Computed values

r2SCAN+rVV10 run on RbNaNi2RhPtAl2Si2 (#25) finished: calculated bandgap energy = 0.00 eV
DD-RSH-CAM run on Li2C2 (lithium carbide) (#71) finished: calculated bandgap energy = 6.13 eV
DFT-HSE06 run on π-erbium orthoborate (remark: 4f levels left out) finished: calculated bandgap energy = 7.44 eV
DFT-r2SCAN run on BaTi2O5 (barium dititanate) (#62) finished: calculated bandgap energy = 3.43 eV [observed: BaTi2O5 (C2): band gap 3.4 eV (single crystal, optical absorption edge)]
DFT-r2SCAN run on Mn2FeOs2Ir (P4/mmm) finished: calculated bandgap energy = 0.00 eV
DFT-HSE06 run on Be4PTe2I (#121) finished: calculated bandgap energy = 2.32 eV
an optimally tuned hybrid with spin-orbit coupling run on Au2SiO3 (#15) finished: calculated bandgap energy = 3.43 eV
DFT-HSE06 run on Ag9Te4 (#98) finished: calculated bandgap energy = 0.00 eV
DFT-HSE06 run on MoAs23Te12Se24 (#1) finished: calculated bandgap energy = 0.76 eV
HSE06 with spin-orbit coupling run on CuGa4As3Te2 (#119) finished: calculated bandgap energy = 0.78 eV
DFT-HSE06 run on Li2PaCl6 (P-31c) finished: calculated bandgap energy = 3.39 eV
DFT-HSE06 run on Na2Ti4O9 (sodium tetratitanate) (#165) finished: calculated bandgap energy = 3.90 eV
HSEsol run on Mg11Hg4SnTe16 (#115) finished: calculated bandgap energy = 0.48 eV
DFT-r2SCAN run on Lu8Al7SbO24 (#2) finished: calculated bandgap energy = 3.16 eV
DFT-HSE06 run on LuPuO4 (#141) finished: calculated bandgap energy = 1.66 eV
DFT-HSE06 run on MnIn22SiAs8Se24 (#8) finished: calculated bandgap energy = 0.91 eV
DFT-HSE06 run on NdInSbN (#186) (remark: 4f levels left out) finished: calculated bandgap energy = 1.10 eV
DD-RSH-CAM with spin-orbit coupling run on AgMg2InS4 (#8) finished: calculated bandgap energy = 2.51 eV
DFT-HSE06 run on RbYSiS4 (#4) finished: calculated bandgap energy = 3.92 eV
DFT-HSE06 run on Ba4Be3SiO6N2 (C2) finished: calculated bandgap energy = 4.21 eV
DFT-HSE06 run on RbGdTiO4 (#113) finished: calculated bandgap energy = 3.97 eV
DFT-r2SCAN run on Mg4ZrN4 (P2/c) finished: calculated bandgap energy = 1.90 eV
DFT-r2SCAN run on LaPt4Hg (#65) finished: calculated bandgap energy = 0.00 eV
DFT-HSE06 run on Nd2Zr2O7 (neodymium zirconate) (#227) (remark: 4f levels left out) finished: calculated bandgap energy = 5.12 eV
DFT-r2SCAN run on CsUV3O11 (#2) finished: calculated bandgap energy = 2.15 eV
DFT-PBEsol run on Cu2CdGeO4 (#121) finished: calculated bandgap energy = 0.00 eV
DD-RSH-CAM run on Ba2HoInTe5 (#36) (remark: 4f levels left out) finished: calculated bandgap energy = 1.67 eV
DFT-HSE06 run on Ba8AuTa15O24(PO4)16 (#146) finished: calculated bandgap energy = 2.93 eV
DFT-HSE06 run on Cs6SbTe5O11F7 (#2) finished: calculated bandgap energy = 4.87 eV
DFT-HSE06 run on Ga4SnO8 (#12) finished: calculated bandgap energy = 4.06 eV
DFT-HSE06 run on MgHfPtZn (#216) finished: calculated bandgap energy = 0.54 eV
DFT-HSE06 run on MoSi2N4 (R3m) finished: calculated bandgap energy = 2.27 eV [observed: MoSi2N4 (P-6m2): band gap 1.94 eV (film, 2D layer grown by CVD)]